Calculated properties

At the HSE12s+SOC level, orthorhombic AlWNbTi [Cmm2] shows a volume per atom of 16.3 Å³/atom.
According to N12, Li2Pd3Zn [P4/mmm] has a volume per atom of 13.3 Å³/atom.
At the PET-OMAD-S (machine-learned potential) level, orthorhombic GeSi<sub>5</sub> [Imm2] shows a volume per atom of 20.4 Å³/atom.
At the HSEsol level, monoclinic BiCsN [C2/m] shows a volume per atom of 37.0 Å³/atom.
According to PET-OMat-S (machine-learned potential), rhombohedral ordered AlP<sub>0.5</sub>Sb<sub>0.5</sub> [R3m] has a volume per atom of 25.3 Å³/atom.
At the PBEsol level, tetragonal MgLiKSe<sub>2</sub> [I-4m2] shows a volume per atom of 24.5 Å³/atom.
At the MS2 level, tetragonal ordered ZnSe<sub>0.5</sub>Te<sub>0.5</sub> [P4/mmm] shows a volume per atom of 20.5 Å³/atom.
At the PET-OMat-S (machine-learned potential) level, rutile-type chromium(IV) oxide (remark: not the ground state) shows a volume per atom of 10.0 Å³/atom. Experimentally, CrO2 (P42/mnm) has a volume of 9.50 Å³/atom (diffraction).
According to vdW-DF2, rhombohedral Be<sub>3</sub>HgS<sub>3</sub>Se [R3m] (uniaxial [11-20] strain of +2%) has a volume per atom of 19.1 Å³/atom.
According to PBEsol, tetragonal RhY<sub>2</sub>Mg [P4/mmm] has a volume per atom of 23.3 Å³/atom.
At the AM05 level, rhombohedral AuLaO<sub>3</sub> [R-3c] shows a volume per atom of 13.7 Å³/atom. Measurements on AuLaO3 (Pbcm) find a volume of 15.02 Å³/atom (diffraction).
At the PET-OMat-S (machine-learned potential) level, orthorhombic Zn<sub>2</sub>CuAu [Pmmn] shows a volume per atom of 14.6 Å³/atom. As measured, Zn2CuAu (Fm-3m) has a volume of 14.26 Å³/atom (diffraction).
According to r2SCAN, hexagonal CoMn<sub>3</sub> [P6<sub>3</sub>/mmc] (remark: doubtful: a missing or small moment may come from starting with too little spin, or none) has a volume per atom of 10.2 Å³/atom.
According to PBEsol, trigonal BiCaKI<sub>6</sub> [P312] has a volume per atom of 45.0 Å³/atom.
At the r2SCAN level, Mg4YSc3Ir2 [Amm2] (-1.5% biaxial strain in the (010) plane) shows a volume per atom of 21.3 Å³/atom.
According to rVV10, monoclinic NbSe<sub>2</sub> (niobium(IV) selenide) [C2/m] has a volume per atom of 22.6 Å³/atom. Measurements on NbSe2 (P-6m2) find a volume of 22.24 Å³/atom (diffraction).